Benchmark for C10H24N2O4 (C2/m)

Volume: calculated: rVV10 8.477 Å³/atom; r²SCAN+rVV10 8.4 Å³/atom; MACE-MPA-0+D3(BJ) (machine-learned potential) 8.861 Å³/atom | experiment: 9.15 Å³/atom (298 K, diffraction)